| Compound | Symmetry | Case | Theory | Remark | Result | experiment |
|---|---|---|---|---|---|---|
| Mo2Te8VW | Pm | (001)-plane biaxial strain: +1.2% | PBE+D3(BJ) | - | distance from tellurium to the furthest atom in its first coordination sphere 2.832 angstrom; strain perpendicular to the (001) plane -0.900 % | - |
| t-Te | - | - | PBE+D3(BJ) | without LO-TO splitting | highest optical phonon frequency at Γ 127 cm^-1 | highest zone-centre phonon 141 cm⁻¹ (Raman at room temperature) |
| Co2CuI2P2 | F-43m | - | MACE-MPA-0 (machine-learned potential) | - | lowest Γ-point phonon frequency excluding acoustic modes (imaginary reported as negative) -121.0 cm^-1 | - |
| Mo6Ti | Fmmm | (010)-plane biaxial strain: -1.6% | DFT-PBEsol | - | density of states N(E) averaged over approximately EF ± 0.2 eV 0.703 states/eV per atom; ΔE vs. the undeformed cell 10.84 meV/atom; direction-averaged in-plane stress σip (positive for tension) -6.902 GPa | - |
| As2BaNi2O8 | R-3 | - | PW91 | - | magnetic moment 0.00 μB per atom | - |
| TiGeSi2O8 | P3m1 | at 20 GPa | DFT (LDA) | - | electron effective mass m* 1.47 m_e | - |
| CsLiO6Ta2 | Pmm2 | - | SevenNet-0+D3(BJ) (machine-learned potential) | doubtful: it relaxed to a cell whose proportions differ from the given one's by over 8% | volume per atom 16.4 Å^3/atom | - |
| Sn2Ge3 | Cm | - | DFT-r2SCAN | - | theoretical band-gap energy 0.00 eV | - |
| BiSb3Se2Te4 | - | sheet | PET-MAD-S 1.6 (machine-learned potential) | - | lowest Γ-point phonon frequency excluding acoustic modes (imaginary reported as negative) 37.31 cm^-1 | - |
| C2N2S2Sr | C2/c | (001)-plane biaxial strain: -1% | optB88-vdW | - | theoretical direct gap Eg,dir 3.854 eV | - |
| Pb2NiNb2O8 | P21/m | - | DFT-r2SCAN | - | magnetic moment 0.15 μB per atom | - |
| CdI2-type HfSe2 | - | - | GW (G0W0@PBE) | - | theoretical band-gap energy 0.99 eV | band gap 1.13 eV (CdI2 type, indirect, optical absorption) |
| ordered Sn0.125Si0.875 | P3m1 | (0001)-plane biaxial strain: -1% | optB88-vdW | - | density of states N(E) averaged over approximately EF ± 0.2 eV 0.097 states/eV per atom | - |
| hcp Cd | - | - | revPBE+D3(BJ) | - | C33 58.44 GPa; C44 13.80 GPa; polycrystalline Poisson's ratio ν (Hill average) 0.314; polycrystalline longitudinal elastic wave velocity vl 3.148 km s⁻¹; aggregate shear-wave velocity VS 1.638 km s⁻¹; Debye temperature from elastic wave velocities 197.7 K | C33 51 GPa (hcp, single crystal), C44 18.5 GPa (hexagonal, single crystal, 293 K, ultrasonic), Poisson's ratio 0.3 (polycrystal, 295 K), longitudinal speed of sound 2.78 km/s (bulk (plate) velocity), transverse speed of sound 1.5 km/s (polycrystal, 293 K), Debye temperature 168 K (calorimetric, fitted to heat capacity curve) |
| Mn5Si3 | P6_3/mcm | -1% [11-20] uniaxial strain | DFT-PBEsol | - | volume per atom 10.9 Å^3/atom | unstrained Mn5Si3 (P63/mcm): volume 12.38 Å³/atom (diffraction) |
| Ca2MnO6Ti | P4/mmm | at p = 4 GPa | DFT (LDA) | not the ground state | unit cell dimension a 3.732 angstrom; lattice parameter c 7.409 angstrom; theoretical density 4.489 g/cc; mean nearest-neighbour distance 1.991 angstrom; minimum first-shell coordination distance d_min of O 1.804 angstrom; distance from oxygen to the furthest atom in its first coordination sphere 1.900 angstrom | - |
| MgCdZn2O4 | Pm | +3% shear strain between [100] and [010] | WC | - | harmonic mean of the directional hole effective masses 0.522 m_e; ΔE vs. the undeformed cell 1.116 meV/atom; tangential stress 0.931 GPa | - |
| MoS2 | - | nanosheet, +1% uniaxial strain along the shortest lattice vector | GFN1-xTB (tight binding) | - | ΔE vs. the undeformed cell 0.748 meV/atom; uniaxial stress (tension positive) 0.761 N/m | - |
| calcite CCaO3 | - | (0001)-plane biaxial strain: +1.6% | DFT-r2SCAN | - | theoretical band-gap energy 5.73 eV | - |
| AsIn7P6 | Imm2 | - | DFT (LDA) | doubtful: it includes the strain energy of another functional's geometry | formation energy from the elements -0.20 eV atom⁻¹ | - |
| In4AlP5 | R3m | on the lattice of In4AlAs5 | DFT-PBEsol | - | electron effective mass m* 0.03 m_e | - |
| Ni2Pd | Immm | +1.5% [001] uniaxial strain | AM05 | - | magnetic moment 0.58 μB per atom | - |
| AlGa3O6 | R3 | +1.5% biaxial strain in the (0001) plane | DFT-PBE | - | electron effective mass m* 0.24 m_e | - |
| ordered Ge0.75Si0.25 | P-4m2 | - | GFN1-xTB (tight binding) | - | modulus of rigidity (Hill average) 36.51 GPa; Young's modulus E in the Hill approximation 93.81 GPa; C11 126.2 GPa; C12 38.10 GPa; C13 54.22 GPa; C33 108.5 GPa | - |